As measured, ZrNiSn (F-43m) has a volume of 19.04 Å³/atom (diffraction). We ran DFT-HSE06 on ZrNiSn (space group P63mc) and found that its volume is 18.3 Å³ per atom.

We ran DFT-r2SCAN on BeMg3Te4 (space group Cm, No. 8) (-1.5% [010] uniaxial strain) and found that its volume is 30.5 Å³ per atom.

We ran PET-MAD-S 1.6 (machine-learned potential) on C5Sn3Ti2 (space group P3m1, No. 156) and found that its volume is 14.7 Å³ per atom.

We ran DFT-HSE06 on AgI4In (space group I-4, No. 82) and found that its volume is 46.5 Å³ per atom.

When Ge4Se5Sr (space group Immm, No. 71) is calculated with DFT-PBEsol, the volume is 23.4 Å³ per atom.

We ran DFT-PBEsol on Sc2InN3 (space group Immm) (at 15 GPa) and found that its volume is 10.9 Å³ per atom.

As measured, ORb2 (Fm-3m) has a volume of 25.52 Å³/atom (diffraction). When antifluorite ORb2 is calculated with PET-MAD-S 1.6 (machine-learned potential), the volume is 25.7 Å³ per atom.

We ran DFT-HSE06 on CuO2SeSr2 (space group P4/mmm, No. 123) and found that its volume is 17.8 Å³ per atom.

We ran mBEEF on AlHfTi6 (space group P-6m2, No. 187) ((0001) biaxial strain, ε = -0.5%) and found that its volume is 17.3 Å³ per atom.

When CuScTi4 (space group P4/mmm, No. 123) is calculated with r2SCAN+SOC, the volume is 17.5 Å³ per atom.

We ran r2SCAN+rVV10 on AsCo2SbTe2 (space group P21, No. 4) and found that its volume is 18.9 Å³ per atom.

We ran r2SCAN+D3(BJ) on AgAsCa2 (space group Fm-3m, No. 225) and found that its volume is 23.4 Å³ per atom.

When CaPt3Sc2 (space group P4/mmm, No. 123) is calculated with optB88-vdW, the volume is 19.1 Å³ per atom.

We ran DFT-PBEsol on Ta3Nb5Au2 (space group Amm2) (at 8 GPa) and found that its volume is 16.7 Å³ per atom.

When Al2In2N7Sc3 (space group R-3m, No. 166) ((0001) biaxial strain, ε = +1%) is calculated with DFT-r2SCAN, the volume is 11.0 Å³ per atom.

When BiF12MgSb (space group P1, No. 1) is calculated with PET-OMat-S+D3(BJ) (machine-learned potential), the volume is 14.2 Å³ per atom.

We ran PET-OMat-S (machine-learned potential) on Cu2PtSc (space group P4/mmm, No. 123) (under 10 GPa) and found that its volume is 14.0 Å³ per atom.

As measured, CaO (Fm-3m) has a volume of 13.92 Å³/atom (300 K, diffraction). When zincblende CaO is calculated with rigid-ion Morse (force field), the volume is 18.6 Å³ per atom.

We ran DFT (LDA) on In2CF2 (space group P-3m1) and found that its volume is 12.7 Å³ per atom.

In the lab, unstrained CoB (Pnma) shows a volume of 7.86 Å³/atom (diffraction). When CoB (space group Pnma) (+1.5% biaxial strain in the (010) plane) is calculated with MACE-MPA-0 (machine-learned potential), the volume is 7.9 Å³ per atom.

We ran DFT (LDA) on CBrN (space group Pmmn) (remark: doubtful: it relaxed to a cell whose proportions differ from the given one's by over 8%) and found that its volume is 17.8 Å³ per atom.

We ran rVV10 on FNS (space group P-421c, No. 114) (under 4 GPa) and found that its volume is 12.7 Å³ per atom.

We ran PET-OMat-S (machine-learned potential) on B2NPt2Sr (space group I4/mmm, No. 139) (under 5 GPa) and found that its volume is 13.0 Å³ per atom.

We ran r2SCAN+D3(BJ) on ordered GaTe0.125Se0.875 (space group P3m1, No. 156) (+1.5% [11-20] uniaxial strain) and found that its volume is 25.5 Å³ per atom.